Calculated properties

r2SCAN+rVV10 with HSE06 band edges run on cubic Li2Te(111)/hexagonal GaS(0001) heterointerface finished: VBM of Li2Te relative to GaS = 1.33 eV, CBM of Li2Te relative to GaS = 1.98 eV
r2SCAN+rVV10 with HSE06 band edges run on cubic NaCl(100)/orthorhombic CaSnO3(010) heterointerface finished: VBM of NaCl relative to CaSnO3 = -0.593 eV, CBM of NaCl relative to CaSnO3 = 1.88 eV
DD-r2SCANH with spin-orbit coupling run on Li3Ga3Te2S4 (I-42d) finished: bandgap difference (lowest direct − fundamental, DD-r2SCANH) = 0.00 eV
HSE06 with r2SCAN's spin-orbit shift run on WTeS on Mo0.25W0.75Te2 finished: theoretical E_g(Mo0.25W0.75Te2) = 1.22 eV, theoretical E_g(WTeS) = 1.65 eV
r2SCAN with HSE06 band edges run on Cd deposited on GaP(100) (remark: this method failed a lab check: a barrier's change between two contacts on one III–V crystal; this method failed a lab check: a barrier's change between two nitrides or other such compounds on Si or Ge) finished: Schottky barrier Φ_n = 1.49 eV, Schottky barrier Φ_p = 0.745 eV
r2SCAN+rVV10 run on tetragonal RuO2(101) deposited on tetragonal W5Si3(110) finished: W_sep = 3.61 J m-2, shortest interatomic distance across the interface = 1.84 Å, Φ(RuO2) − Φ(W5Si3) = 0.591 eV
r2SCAN+rVV10 run on rhombohedral Zr2Al4C5 (R-3m, No. 166) finished: W_ad on Zn(0001) (r²SCAN+rVV10) = 1.08 J m-2
r2SCAN+rVV10 run on cubic Ir(110) deposited on cubic MgO(100), coincidence cell 2 finished: shortest interatomic distance across the interface = 2.40 Å, interface dipole (ID) = 2.10 eV
r2SCAN meta-GGA run on tetragonal Ir4Zn2GaAl (P4/mmm, No. 123) finished: ΔE vs. competing phases = 18 meV per atom, cohesive energy per atom = 5.26 eV atom⁻¹, DOS at the Fermi level = 0.22 per eV per atom
HSE06+SOC run on In0.1875Ga0.8125As0.6875Sb0.3125/In0.1875Al0.5625Ga0.25As0.375Sb0.625 heterojunction grown on InP(001) finished: CBM of In0.1875Al0.5625Ga0.25As0.375Sb0.625 relative to In0.1875Ga0.8125As0.6875Sb0.3125 = 0.775 eV, VBM of In0.1875Ga0.8125As0.6875Sb0.3125 relative to In0.1875Al0.5625Ga0.25As0.375Sb0.625 = -0.0651 eV, theoretical E_g(In0.1875Ga0.8125As0.6875Sb0.3125) = 0.569 eV, theoretical E_g(In0.1875Al0.5625Ga0.25As0.375Sb0.625) = 1.28 eV
r2SCAN+rVV10 run on Pnma PtSi(100) on Pnma CuSbS2(001) finished: shortest interatomic distance across the interface = 2.19 Å, interface dipole (ID) = 0.951 eV
r2SCAN meta-GGA run on tetragonal DyCo2SiB (P4/mmm, No. 123) finished: compression modulus = 150 GPa
r2SCAN meta-GGA run on tetragonal Mn3CoNi2 (P4/mmm, No. 123) finished: maximum local magnetic moment = 3.67 μB, saturation magnetic polarisation J_s = 2.24 T, magnitude of the spin polarization at the Fermi level = 91 %, min(E_non-FM) − E_FM = 121 meV per magnetic atom
r2SCAN+rVV10 with HSE06 band edges run on cubic Cu(111) deposited on hexagonal WSe2(0001) (remark: this method failed a lab check: a barrier's change between two metals on one substrate) finished: Schottky barrier Φ_n = 0.495 eV, Schottky barrier Φ_p = 0.920 eV
r2SCAN meta-GGA run on tetragonal NbP (I41md, No. 109) finished: compression modulus = 195 GPa [experiment: bulk modulus = 207 GPa (synchrotron XRD in a diamond anvil cell)]
r2SCAN+rVV10 with HSE06 band edges run on cubic Ag3PO4(100)/cubic Ar(100) heterointerface finished: VBM of Ag3PO4 relative to Ar = 4.61 eV, CBM of Ag3PO4 relative to Ar = -4.03 eV
r2SCAN+rVV10 run on tetragonal RuO2(100) deposited on cubic ScPt3(110), coincidence cell 2 finished: W_sep = 2.59 J m-2, shortest interatomic distance across the interface = 2.02 Å, Φ(RuO2) − Φ(ScPt3) = 2.10 eV
r2SCAN+rVV10 with HSE06 band edges run on cubic Ir(100) deposited on tetragonal Sr3Ti2O7(001) (remark: this method failed a lab check: a barrier's change between two metals on one substrate) finished: Schottky barrier Φ_n = 0.462 eV, Schottky barrier Φ_p = 2.99 eV
r2SCAN+rVV10 run on tetragonal NbRu(111) deposited on cubic KTaO3(110) (remark: this method failed a lab check: work of separation) finished: W_sep = 2.11 J m-2
r2SCAN+rVV10 with HSE06 band edges run on trigonal Li2ZrF6(10-10)/rhombohedral AlF3(11-20) heterointerface, coincidence cell 3 finished: VBM of Li2ZrF6 relative to AlF3 = 0.535 eV, CBM of Li2ZrF6 relative to AlF3 = -1.23 eV
r2SCAN+rVV10 with HSE06 band edges run on P31c Si3N4(10-10) on Pmc21 AlGaN2(100) [wurtzite (11-20)] finished: VBM of Si3N4 relative to AlGaN2 = 0.605 eV, CBM of Si3N4 relative to AlGaN2 = 2.36 eV
r2SCAN+rVV10 with HSE06 band edges run on InSe/In2Se3-tet vdW heterojunction (remark: this method failed a lab check: barrier for holes) finished: VBM of In2Se3-tet relative to InSe = 0.970 eV
r2SCAN+rVV10 with HSE06 band edges run on cubic SrO(100)/cubic CsPbF3(100) heterointerface finished: VBM of SrO relative to CsPbF3 = 0.0977 eV, CBM of SrO relative to CsPbF3 = 2.11 eV
r2SCAN+rVV10 run on rhombohedral Bi(01-12) deposited on orthorhombic As2O5(110) finished: shortest interatomic distance across the interface = 2.16 Å, interface dipole (ID) = -1.87 eV